Calculated properties

Crystal & Space group & Case & Method & Remark & Result & observed \\
\hline
yttrium-doped wurtzite AlN (8.33% of cation sites) & - & (0001) growth plane, -1% biaxial strain, disorder represented by a single quasi-random Al$_{44}$Y$_{4}$N$_{48}$ supercell & r2SCAN & not checked against measurements & lattice constant a 3.138 Å; lattice constant c 5.062 Å & - \\
16-formula-unit anatase TiO$_{2}$ cell containing 1 Ca_Ti and 1 oxygen vacancy (V_O) & - & stress-free Pm cell, most stable ordering found, in the frame of the ideal anatase cell with a ≤ b & r2SCAN+rVV10 & not checked against measurements; functionals give different space groups & lattice constant a 3.777 Å; lattice constant b 3.789 Å; lattice constant c 9.792 Å; volume per formula unit 35.03 Å³; largest deviation of a cell angle from 90° 0.1 degrees & - \\
bcc tantalum & - & - & RPBE & - & lattice constant a 3.3394 Å & a = 3.3 Å (bcc, bulk) \\
Nb,N-codoped polar orthorhombic Hf$_{0.5}$Zr$_{0.5}$O$_{2}$ (Pca2₁) with Nb on 12.5% of cation sites and N on 6.25% of anion sites & - & zero stress, one Hf$_{14}$Zr$_{14}$Nb$_{4}$O$_{60}$N$_{4}$ special quasirandom structure (SQS) & r2SCAN+rVV10 & not checked against measurements & lattice constant a 5.242 Å; lattice constant b 5.018 Å; lattice constant c 5.056 Å & - \\
rs-AlN with 4.17 cation% Mg and 4.17 cation% Hf & - & zero stress, one Al$_{44}$Mg$_{2}$Hf$_{2}$N$_{48}$ special quasirandom structure (SQS) & r2SCAN & not checked against measurements & lattice constant a 4.082 Å & - \\
YNiB4 & I4/mmm & - & r2SCAN & - & lattice constant a 7.511 Å; lattice constant c 8.507 Å & a = 7.535, c = 8.526 Å (298 K) \\
titanium-doped HfO$_{2}$ in the polar Pca2_1 phase, Ti on 18.8% of cation sites & - & zero stress, one Hf$_{26}$Ti$_{6}$O$_{64}$ special quasirandom structure (SQS) & PBEsol & not checked against measurements & lattice constant a 5.203 Å; lattice constant b 4.959 Å; lattice constant c 5.000 Å & - \\
rutile-phase TiO$_{2}$ containing 1 Ga and 1 Ta in place of Ti atoms per 16 formula units & - & lowest arrangement found, stress-free, space group Fmmm, the ideal rutile cell's axes a ≤ b & PBEsol & not checked against measurements; its symmetry isn't settled & lattice constant a 4.601 Å; lattice constant b 4.601 Å; lattice constant c 2.949 Å; volume per formula unit 31.22 Å³; largest deviation of a cell angle from 90° 0.2 degrees & - \\
polar Pca2₁ Hf$_{0.5}$Zr$_{0.5}$O$_{2}$ containing Ba on 6.25% of cation sites together with compensating O-site vacancies on 3.12% of O sites & - & zero stress, one Hf$_{15}$Zr$_{15}$Ba$_{2}$O$_{62}$ special quasirandom structure (SQS) & HSE06 & not checked against measurements & lattice constant a 5.303 Å; lattice constant b 5.050 Å; lattice constant c 5.134 Å & - \\
magnesium- and silicon-codoped wurtzite Al$_{0.67}$Sc$_{0.33}$N, with 4.17% and 4.17% of cation sites occupied, respectively & - & zero stress, one Al$_{28}$Sc$_{16}$Si$_{2}$Mg$_{2}$N$_{48}$ special quasirandom structure (SQS) & LDA & not checked against measurements & lattice constant a 3.246 Å; lattice constant c 4.934 Å & - \\
wurtzite Al0.75Sc0.25N with Ge on 6.25% of the cation sites and compensating vacancies on 2.08% of the cation sites & - & stress-free, one quasi-random Al32Sc12Ge3N48 cell & PBEsol & not checked against measurements & lattice constant a 3.230 Å; lattice constant c 5.010 Å & - \\
Al$_{0.83}$Sc$_{0.17}$N, layered hexagonal, buckling suppressed by constraint, La dopant on 12.5% of cation sites & - & zero stress, one Al$_{34}$Sc$_{8}$La$_{6}$N$_{48}$ special quasirandom structure (SQS) & LDA & not checked against measurements & lattice constant a 3.492 Å; lattice constant c 4.290 Å & - \\
rutile TiO$_{2}$ with 2 Y_Ti and 2 Li_i per 8-f.u. cell & - & lowest-energy configuration in the search, zero-stress geometry, symmetry C2, a ≤ b along the parent rutile axes & LDA & not checked against measurements & lattice constant a 4.785 Å; lattice constant b 4.816 Å; lattice constant c 3.052 Å; volume per formula unit 35.06 Å³; largest deviation of a cell angle from 90° 4.5 degrees & - \\
cubic calcium fluoride (CaF$_{2}$) & Fm$\bar{3}$m, No. 225 & fluorite structure & PBEsol & - & lattice constant a 5.418 Å & a = 5.45 Å \\
zinc blende GaN with La on 25% of the cation sites & - & stress-free, one quasi-random Ga36La12N48 cell & r2SCAN & not checked against measurements & lattice constant a 4.758 Å & - \\
perovskite modification of LaAlO$_{3}$ & - & (110) epitaxial film at a biaxial misfit strain of +2%, C2/c phase, pseudocubic axes chosen so that a ≤ b & r2SCAN+rVV10 & not checked against measurements & lattice constant a 3.799 Å; lattice constant b 3.799 Å; lattice constant c 3.856 Å; volume per formula unit 55.63 Å³; mean bond angle at the anions that join octahedra 168.7 degrees; largest deviation of a cell angle from 90° 1.7 degrees & - \\
wurtzite Al0.75Sc0.25N with Si on 12.5% of the cation sites and compensating vacancies on 4.17% of the cation sites & - & stress-free, one quasi-random Al28Sc12Si6N48 cell & HSE06 & not checked against measurements & lattice constant a 3.225 Å; lattice constant c 4.912 Å & - \\
Si-doped wurtzite AlN with Si on 6.25% of cation sites and charge-compensating vacancies on 2.08% of cation sites & - & (0001) growth plane, -2% biaxial strain, disorder represented by a single quasi-random Al$_{44}$Si$_{3}$N$_{48}$ supercell & PBEsol & not checked against measurements & lattice constant a 3.042 Å; lattice constant c 5.033 Å & - \\
RP-phase Sr$_{5}$Ti$_{4}$O$_{13}$ & - & (001) film clamped to the lattice of SrRuO3, space group Cc, the ideal Ruddlesden-Popper cell's axes a ≤ b & PBEsol & not checked against measurements; its symmetry isn't settled & lattice constant a 3.900 Å; lattice constant b 3.900 Å; lattice constant c 35.733 Å; volume per formula unit 271.76 Å³; mean bond angle at the anions that join octahedra 174.8 degrees & - \\
CrB-type scandium monosilicide & - & with b the longest axis and c the shortest & PBEsol & - & lattice constant a 3.947 Å; lattice constant b 9.822 Å; lattice constant c 3.639 Å & a = 3.988, b = 9.882, c = 3.659 Å (powder, experimental cell quoted from ICSD 42946, on the paper's own axes) \\
polar orthorhombic (Pca21) Hf0.5Zr0.5O2 with Pb on 6.25% of the cation sites and compensating vacancies on 3.12% of the O sites & - & stress-free, one quasi-random Hf15Zr15Pb2O62 cell & r2SCAN & not checked against measurements & lattice constant a 5.299 Å; lattice constant b 5.044 Å; lattice constant c 5.115 Å & - \\
perovskite cell of 4 SrTiO$_{3}$ units with 1 of its strontium atoms replaced by barium & - & (111) film clamped to the lattice of SrRuO3, space group Pm, pseudocubic axes a ≤ b ≤ c & LDA & not checked against measurements; for one orientation of the dopants; its symmetry isn't settled & lattice constant a 3.870 Å; lattice constant b 3.874 Å; lattice constant c 3.874 Å; volume per formula unit 58.07 Å³; mean bond angle at the anions that join octahedra 176.4 degrees; largest deviation of a cell angle from 90° 0.3 degrees & - \\
gadolinium-doped wurtzite GaN (8.33% of cation sites) & - & (0001) growth plane, -2% biaxial strain, disorder represented by a single quasi-random Ga$_{44}$Gd$_{4}$N$_{48}$ supercell & r2SCAN & not checked against measurements & lattice constant a 3.177 Å; lattice constant c 5.299 Å & - \\
magnesium- and silicon-codoped wurtzite GaN, with 16.7% and 16.7% of cation sites occupied, respectively & - & zero stress, one Ga$_{32}$Mg$_{8}$Si$_{8}$N$_{48}$ special quasirandom structure (SQS) & PBEsol & not checked against measurements & lattice constant a 3.172 Å; lattice constant c 5.137 Å & - \\